Within GGA-PBEsol, GaAl2PAs2 (P3m1) (-1% biaxial strain in the (0001) plane) is found to have a V/N of 21.7 Å^3/atom.

Within GGA-PBE, Ti5Te4 (I4/m) (at 4 GPa) is found to have a V/N of 20.5 Å^3/atom. In experiments on Ti5Te4 (I4/m) at ambient pressure, the volume is 21.65 Å³/atom (diffraction).

tetragonal manganese distannide (MnSn2) (I4/mcm) ((100) plane strained biaxially by -0.75%) was studied in GGA-PBEsol, where its magnetic moment equals 0.65 μB per atom.

Within GGA-PBE, Mn (Im-3m) (remark: not the ground state) is found to have a V/N of 10.9 Å^3/atom. Experimentally, Mn (I-43m) has a volume of 12.20 Å³/atom (diffraction).

Within GGA-PBE, a nanosheet of NbSSe (in-plane uniaxial ε = +1.5%, ⊥ shortest lattice translation) (remark: doubtful) is found to have a vacuum work function of 5.74 eV.

Within HSE06@PBE, orthorhombic ordered Hf0.5Zr0.5Se2 (Pmmn) is found to have a calculated bandgap energy of 1.09 eV.

hexagonal GaTaC2 (P6_3mc) was studied in RPBE, where its calculated direct band gap equals 1.196 eV.

monoclinic In6GaAlN8 (Pm) was studied in GFN1-xTB (tight binding) (remark: without LO-TO splitting), where its highest phonon wavenumber at q = 0 (without LO–TO splitting) equals 493 cm⁻¹.

Within MACE-MPA-0 (machine-learned potential), Ti3Nb3C4 (P-3m1) (at 10 GPa) is found to have a V/N of 12.4 Å^3/atom.

Within GGA-PBEsol, α-sodium metavanadate (C2/c) (+1% biaxial strain in (100), no Poisson relaxation) is found to have a calculated direct band gap of 3.232 eV. When unstrained NaVO3 (C2/c) is measured, the band gap is 3.1 eV (powder, 295 K, diffuse reflectance).

trigonal Hf3TiNb2N6 (P-3m1) was studied in PET-OMat-S (machine-learned potential), where its B0 equals 265 GPa.

Within rSCAN, rhombohedral ordered GaP0.2Sb0.8 (R3m) (remark: doubtful: it includes the strain energy of another functional's geometry) is found to have an E_form of -0.23 eV atom⁻¹.

Within PET-OMat-S (machine-learned potential), monoclinic Sn2CSi5 (Pm) is found to have a B0 of 79 GPa.

monoclinic Hf2TaCN2 (Pm) (using the Hf2ZrCN2 cell parameters) was studied in GGA-PBE, where its N(E) within ~0.4 eV of EF equals 0.290 states/eV per atom.

rhombohedral CoAg2Cu (R3m) was studied in GGA-PBEsol, where its calculated bandgap energy equals 0.00 eV.

trigonal AgInAu2Sn (P3m1) (under an applied pressure of 6 GPa) was studied in SevenNet-0 (machine-learned potential), where its V/N equals 21.0 Å^3/atom.

Within RPBE, Al2NP (P3m1) (+1.2% biaxial strain in the (0001) plane) is found to have an energy relative to the unstrained structure of 2.864 meV/atom and a half-trace of the in-plane stress tensor (compression negative) of 2.495 GPa.

trigonal Zr6C5N (P-3m1) was studied in PW91, where its N(E) within ~0.4 eV of EF equals 0.173 states/eV per atom.

monoclinic ordered WSe1.25S0.75 (Cm) ((100) plane strained biaxially by -1.2%) was studied in PBE+D3(BJ), where its energy relative to the unstrained structure equals 4.501 meV/atom and its half-trace of the in-plane stress tensor (compression negative) equals -3.228 GPa.

hexagonal Hf3Co3Ge2Si (P-6) was studied in GGA-PBEsol, where its density equals 11.32 g/cm^3, its nearest-neighbor distance averaged over all atoms equals 2.488 Å, its cell parameter a equals 6.261 Å, its unit cell dimension c equals 3.827 Å and its average distance from the Hf site to its 15 nearest neighbors equals 2.930 Å.

Within LDA, rhombohedral ScGaAl2O6 (R3) ((10-10) plane strained biaxially by +1.2%) is found to have a unit cell dimension c of 13.55 Å, a density of 4.632 g/cm^3, a nearest-neighbor distance averaged over all atoms of 1.892 Å, a distance from scandium to the closest atom in its first coordination shell of 2.007 Å, a longest Sc–neighbour distance in the first coordination sphere of 2.201 Å and a strain along the (10-10) plane normal of -0.899 %.

In5GaAs6 (Cm) (+3.6% biaxial strain in the (001) plane) was studied in r²SCAN, where its energy relative to the unstrained structure equals 25.63 meV/atom and its half-trace of the in-plane stress tensor (compression negative) equals 3.976 GPa.

Zr4Al2CN (P-31m) was studied in PET-OMat-S (machine-learned potential), where its V/N equals 17.0 Å^3/atom.

zinc-blende Si0.5Sn0.5 was studied in GGA-PBE, where its V/N equals 28.1 Å^3/atom.

Within vdW-DF2, trigonal LaBiAl2O6 (P-3m1) (remark: doubtful: it includes the strain energy of another functional's geometry) is found to have an E_form of -2.84 eV atom⁻¹.

tetragonal Zn5S2Se2Te (I-4m2) was studied in SCAN, where its electron band mass equals 0.14 m_e.

Within GGA-PBE, trigonal Ti2W2AlC3 (P3m1) ((0001) plane strained biaxially by +0.5%) is found to have a N(E) within ~0.4 eV of EF of 0.300 states/eV per atom, an energy relative to the unstrained structure of 0.866 meV/atom and a half-trace of the in-plane stress tensor (compression negative) of 2.344 GPa.

Within SevenNet-l3i5 (machine-learned potential), monoclinic Zn2GaIn3O8 (Cm) (remark: without LO-TO splitting) is found to have a highest phonon wavenumber at q = 0 (without LO–TO splitting) of 660 cm⁻¹.

monoclinic CdHgZnTe3 (Cc) was studied in GGA-PBE, where its E_form equals -0.37 eV atom⁻¹.

monoclinic SnSi2O6 (C2/c) ((100) plane strained biaxially by +0.5%) was studied in GGA-PBEsol, where its energy relative to the unstrained structure equals 0.291 meV/atom and its half-trace of the in-plane stress tensor (compression negative) equals 1.091 GPa.

Within GGA-PBE, a nanosheet of Bi2Te2S (uniaxial Δa/a0 = +1.2%, with a the shortest lattice vector) is found to have a nearest-neighbor distance averaged over all atoms of 3.037 Å, a thickness between the outermost atoms of 7.055 Å, a distance from bismuth to the closest atom in its first coordination shell of 3.029 Å, a longest Bi–neighbour distance in the first coordination sphere of 3.056 Å and an in-plane transverse strain of -0.276 %.

Within GGA-PBE, monoclinic TaWSi4 (C2/m) is found to have a N(E) within ~0.2 eV of EF of 0.240 states/eV per atom.